First-principles data

monoclinic NaPbV2F9 (C2/c, no. 15) was studied in PBE+U, where its lattice parameter along the a axis equals 7.347 Å, its b lattice parameter equals 12.77 Å, its unit cell dimension c equals 7.795 Å and its β (conventional cell) equals 92.10 degrees.
monoclinic Fe7Co6Ni (P2/m, no. 10) (-1% biaxial strain in the (001) plane) was studied in DFT (PBE), where its lattice parameter along the a axis equals 6.279 Å, its b lattice parameter equals 2.840 Å, its unit cell dimension c equals 9.091 Å, its crystal density equals 8.327 g/cc, its average distance from each atom to its closest neighbor equals 2.451 Å and its shortest Co–neighbor distance in the first coordination shell equals 2.446 Å.
Within DFT (PBEsol), orthorhombic Hf2ZrAl (Pmm2, no. 25) (+1.6% biaxial strain in the (010) plane) is found to have a lattice parameter along the a axis of 3.145 Å, a b lattice parameter of 4.889 Å, a unit cell dimension c of 5.377 Å, a crystal density of 9.543 g/cc, an average distance from each atom to its closest neighbor of 3.010 Å and a shortest Zr–neighbor distance in the first coordination shell of 3.015 Å.
Within DFT (PBE), CuPt-ordered InGaSb2 is found to have a lattice parameter along the a axis of 4.534 Å, a unit cell dimension c of 22.24 Å, a crystal density of 5.385 g/cc, an average distance from each atom to its closest neighbor of 2.735 Å, a shortest Sb–neighbor distance in the first coordination shell of 2.688 Å and a maximum first-shell Sb–neighbour separation r_max of 2.857 Å.
Within DFT (PBEsol), orthorhombic MoFe2B4 (Immm, no. 71) (+0.75% uniaxial strain along [001]) is found to have a lattice parameter along the a axis of 2.960 Å, a b lattice parameter of 3.053 Å, a unit cell dimension c of 12.60 Å, a crystal density of 7.318 g/cc, an average distance from each atom to its closest neighbor of 1.938 Å and a shortest Mo–neighbor distance in the first coordination shell of 2.321 Å. Experimentally, MoFe2B4 (Immm) has a = 2.987, b = 3.097, c = 12.75 Å (single crystal, 293 K, single-crystal X-ray diffraction, on the paper's own axes).
rhombohedral InBP2 (R3m, no. 160) was studied in DFT (PBEsol), where its lattice parameter along the a axis equals 3.629 Å, its unit cell dimension c equals 18.80 Å, its crystal density equals 4.359 g/cc, its average distance from each atom to its closest neighbor equals 2.118 Å, its shortest P–neighbor distance in the first coordination shell equals 1.934 Å and its maximum first-shell P–neighbour separation r_max equals 2.176 Å.
Within DFT (PBEsol), hexagonal Co4InBi (P-6m2, no. 187) is found to have a lattice parameter along the a axis of 4.316 Å, a unit cell dimension c of 5.199 Å, a crystal density of 11.07 g/cc and an average distance from each atom to its closest neighbor of 2.469 Å.
LaZn2Pt3 (Cmmm) (+1.6% uniaxial strain along [010]) was studied in DFT (PBEsol), where its lattice parameter along the a axis equals 5.219 Å, its b lattice parameter equals 9.506 Å, its unit cell dimension c equals 4.304 Å, its crystal density equals 13.30 g/cc, its average distance from each atom to its closest neighbor equals 2.695 Å and its shortest Pt–neighbor distance in the first coordination shell equals 2.604 Å.
monoclinic HfSn2S6 (C2/m, no. 12) was studied in PBE+D3(BJ), where its lattice parameter along the a axis equals 13.16 Å, its b lattice parameter equals 3.640 Å, its unit cell dimension c equals 8.687 Å, its crystal density equals 5.008 g/cc, its average distance from each atom to its closest neighbor equals 2.559 Å and its β (conventional cell) equals 104.2 degrees.
Within DFT (PBEsol), monoclinic MgZnO2 (Cm, no. 8) (-2% biaxial strain in the (001) plane) is found to have a lattice parameter along the a axis of 16.53 Å, a b lattice parameter of 3.203 Å, a unit cell dimension c of 5.272 Å, a crystal density of 4.343 g/cc, an average distance from each atom to its closest neighbor of 1.955 Å and a shortest O–neighbor distance in the first coordination shell of 1.945 Å.
Within DFT (PBE), body-centered tetragonal zinc(II) oxide (+1% uniaxial strain along [001]) is found to have a lattice parameter along the a axis of 5.598 Å, a unit cell dimension c of 3.320 Å, a crystal density of 5.196 g/cc, an average distance from each atom to its closest neighbor of 1.974 Å, a shortest Zn–neighbor distance in the first coordination shell of 1.974 Å and a maximum first-shell Zn–neighbour separation r_max of 2.044 Å. When unstrained ZnO (hexagonal, P63mc) is measured, the density is 5.7 g/cm³ (293 K).
K2AgF4 (I4/mmm) (-1.5% biaxial strain in the (110) plane) was studied in r2SCAN meta-GGA, where its lattice parameter along the a axis equals 4.273 Å, its unit cell dimension c equals 13.25 Å, its crystal density equals 3.600 g/cc, its average distance from each atom to its closest neighbor equals 2.267 Å, its shortest F–neighbor distance in the first coordination shell equals 2.137 Å and its maximum first-shell F–neighbour separation r_max equals 2.209 Å.
orthorhombic zirconium oxide (Pca21, no. 29) (-3% biaxial strain in the (001) plane) was studied in DFT (PBEsol), where its lattice parameter along the a axis equals 5.101 Å, its b lattice parameter equals 4.903 Å, its unit cell dimension c equals 5.185 Å, its crystal density equals 6.313 g/cc, its average distance from each atom to its closest neighbor equals 2.043 Å and its shortest Zr–neighbor distance in the first coordination shell equals 2.010 Å. In experiments on ZrO2 (Pca21), a = 5.26, b = 5.068, c = 5.077 Å (diffraction, on the paper's own axes). In experiments on unstrained ZrO2 (phase not stated), the density is 6.1 g/cm³ (ceramic, approximate value).
tetragonal BaSrHf2O6 (P4/mmm, no. 123) (-2% uniaxial strain along [001]) was studied in DFT (PBEsol), where its lattice parameter along the a axis equals 4.149 Å, its unit cell dimension c equals 8.101 Å, its crystal density equals 8.073 g/cc, its average distance from each atom to its closest neighbor equals 2.215 Å, its shortest Sr–neighbor distance in the first coordination shell equals 2.863 Å and its maximum first-shell Sr–neighbour separation r_max equals 2.934 Å.
orthorhombic Ba2MnVO6 (Pmm2, no. 25) was studied in DFT (PBEsol), where its lattice parameter along the a axis equals 3.915 Å, its b lattice parameter equals 7.719 Å, its unit cell dimension c equals 3.993 Å, its crystal density equals 6.559 g/cc and its average distance from each atom to its closest neighbor equals 2.050 Å.
Within DFT (PBE), hexagonal DyNi4Sn (P6/mmm, no. 191) is found to have a lattice parameter along the a axis of 8.896 Å and a unit cell dimension c of 4.051 Å.